HSE predicts that MgCd$_2$IrO$_6$ in P2$_1$/c has a calculated band gap of 1.25 eV.

PBE0 predicts that CsCuF$_4$ in I4/mcm has a calculated band gap of 5.06 eV.

HSE gives monoclinic Nd$_4$Al$_2$O$_9$ (remark: 4f levels left out) a calculated band gap of 5.58 eV.

HSE predicts that KFeSe$_2$ in C2/c has a calculated band gap of 1.85 eV.

r²SCAN predicts that ZrFeCo$_4$Al$_2$ in I4$_1$/amd has a calculated band gap of 0.00 eV.

r²SCAN predicts that V$_6$ZnSn in Pmm2 has a calculated band gap of 0.00 eV.

r2SCAN+rVV10 predicts that Ta(CN$_2$)N in P$\bar{6}$m2 has a calculated band gap of 0.00 eV.

HSE predicts that CsCe(BO$_3$)(CO$_3$) in P$\bar{1}$ has a calculated band gap of 3.13 eV.

r²SCAN predicts that Sc5Ge2 in Ibam has a calculated band gap of 0.00 eV.

r²SCAN gives SrInRhO4 in Pmc21 a calculated band gap of 1.65 eV.

r2SCAN+rVV10 predicts that Rb$_2$SnO$_2$S in Cmcm has a calculated band gap of 2.76 eV.

DD-RSH-CAM with spin-orbit coupling predicts that ZrTiS$_6$ in Pm has a calculated band gap of 1.66 eV.

HSE predicts that Rb2HfIrO6 in No. 225 has a calculated band gap of 0.84 eV.

r2SCAN+rVV10 gives LaVP$_2$ in Pnma a calculated band gap of 0.00 eV.

HSE gives KNaMn$_4$As$_2$Te$_2$ in Amm2 a calculated band gap of 1.52 eV.

HSE predicts that Mg$_5$SiSb$_2$ in I$\bar{4}$m2 has a calculated band gap of 1.23 eV.

r2SCAN+rVV10 predicts that 3R-gallium selenide has a calculated band gap of 1.43 eV. Experimentally, GaSe (R3m) has a band gap of 2.0 eV.

GW (G0W0 from r2SCAN) gives calcium metaborate-IV (start: r²SCAN) a calculated band gap of 10.15 eV.

r2SCAN+U predicts that Ti4O5 in I4/m has a calculated band gap of 0.57 eV.

vdW-DF-cx gives HfPtGe in Pnma a calculated band gap of 0.00 eV.

r²SCAN predicts that Fe$_2$In$_2$Th$_4$AsPO$_{10}$ in P4mm has a calculated band gap of 0.00 eV.

HSE predicts that Co$_2$GeS$_4$ in Pnma has a calculated band gap of 0.00 eV.

r2SCAN+U predicts that CuNiPtO$_4$ in P4$_1$22 has a calculated band gap of 0.00 eV.

HSE predicts that potassium tetrafluorochlorate in I4/mcm has a calculated band gap of 5.51 eV.